Calculated properties

cubic Te1 Zn1 [F-43m, No. 216]
functional: PBE
calculated smallest valence-to-conduction band gap at the same k-point: 0.994 eV
experimental value: band gap 2.26 eV (298 K)

rhombohedral Cr1 Lu1 O3 [R-3c, No. 167]
functional: HSE06
calculated smallest valence-to-conduction band gap at the same k-point: 4.624 eV
largest single-site spin moment (m_max): 2.827 μB
experimental value: Cr1 Lu1 O3 (orthorhombic perovskite, Pnma): ordered moment 2.5 μB (for Cr, neutron diffraction)

CsCl-type TlBr
functional: PBEsol
calculated smallest valence-to-conduction band gap at the same k-point: 1.525 eV
experimental value: smallest direct gap 3.05 eV (optical)

cubic PbTiO3, at 7.5 GPa
functional: PBE
remark: doubtful: the step to a band edge, which was taken from another method's bands, may not hold here
calculated smallest valence-to-conduction band gap at the same k-point: 1.551 eV

wurtzite SiGe [P63mc]
functional: r2SCAN+rVV10
calculated smallest valence-to-conduction band gap at the same k-point: 0.778 eV

rhombohedral ordered Ga0.5Al0.5As0.5Sb0.5 [R3m, No. 160]
functional: PBE
calculated smallest valence-to-conduction band gap at the same k-point: 0.234 eV

Li2SrSiO4 [P3121]
functional: PBE0@PBE
calculated smallest valence-to-conduction band gap at the same k-point: 7.513 eV

rhombohedral Ag1 Co1 O2 [R-3m, No. 166], -0.75% uniaxial strain along [0001]
functional: HSE06
calculated smallest valence-to-conduction band gap at the same k-point: 3.539 eV

cubic ordered K0.75Rb0.25NaTe [P-43m, No. 215]
functional: PBE
calculated smallest valence-to-conduction band gap at the same k-point: 2.112 eV

rhombohedral ordered LiTa0.5Nb0.5O3 [R-3, No. 148], +2% uniaxial strain along [1-100], other dimensions held
functional: HSE06@PBE
calculated smallest valence-to-conduction band gap at the same k-point: 4.848 eV

rhombohedral Ca1 Pb1 Se2 [R-3m, No. 166]
functional: WC
calculated smallest valence-to-conduction band gap at the same k-point: 1.263 eV

monoclinic ordered CdSe0.25Te0.75 [Cm, No. 8], +2.4% biaxial strain in the (100) plane, other dimensions held
functional: r2SCAN
calculated smallest valence-to-conduction band gap at the same k-point: 0.854 eV

t-Te, +0.5% biaxial strain in the (0001) plane
functional: GW (G0W0 from PBEsol)
calculated smallest valence-to-conduction band gap at the same k-point: 0.497 eV
experimental value: unstrained Te (hexagonal, P3121): band gap 0.33 eV

orthorhombic Al1 As2 In2 Sb1 [Imm2, No. 44], +2.4% biaxial strain in the (010) plane, other dimensions held
functional: HSE06
calculated smallest valence-to-conduction band gap at the same k-point: 0.599 eV

monoclinic Li2 S4 Sc1 Y1 [C2/m, No. 12], on the lattice of Li2ScBiS4
functional: LDA
calculated smallest valence-to-conduction band gap at the same k-point: 1.764 eV

orthorhombic Al1 La1 O3 [Imma, No. 74]
functional: HSE06@PBE
calculated smallest valence-to-conduction band gap at the same k-point: 5.673 eV
experimental value: Al1 La1 O3 (R-3c): band gap 5.6 eV (single crystal, optical measurement)

rhombohedral F2 H1 Li1 [R-3m, No. 166], +2% biaxial strain in the (0001) plane
functional: SCAN
calculated smallest valence-to-conduction band gap at the same k-point: 9.102 eV

monoclinic Ge1 N4 Si2 [Cc, No. 9], -0.75% biaxial strain in the (001) plane
functional: HSE06@PBE
calculated smallest valence-to-conduction band gap at the same k-point: 5.178 eV

anatase TiO2 [I41/amd], +2% biaxial strain in the (001) plane
functional: r2SCAN
calculated smallest valence-to-conduction band gap at the same k-point: 2.754 eV
experimental value: unstrained TiO2 (anatase, I41/amd): smallest direct gap 3.98 eV (experiment quoted from earlier work)

tetragonal O6 Te1 W1 [P4mm, No. 99]
functional: HSE06
calculated smallest valence-to-conduction band gap at the same k-point: 2.630 eV

orthorhombic ordered Mg0.4Cd0.6O [Imm2, No. 44]
functional: r2SCAN
calculated smallest valence-to-conduction band gap at the same k-point: 0.971 eV

monoclinic O4 Ru1 [C2/c, No. 15], at 8 GPa
functional: HSE06@PBE
calculated smallest valence-to-conduction band gap at the same k-point: 3.419 eV

cubic BaTiO3, +1% uniaxial strain along [001]
functional: LDA
calculated smallest valence-to-conduction band gap at the same k-point: 1.803 eV
experimental value: unstrained BaTiO3 (Pm-3m): band gap 3.41 eV (thermal gap from high-temperature equilibrium conductivity (above 600 C), conductivity minimum vs PO2)

cubic ordered Rb0.5Li0.5TaO3 [Fm-3m, No. 225], on the lattice of CsLiTa2O6
functional: HSE06@PBE
calculated smallest valence-to-conduction band gap at the same k-point: 3.918 eV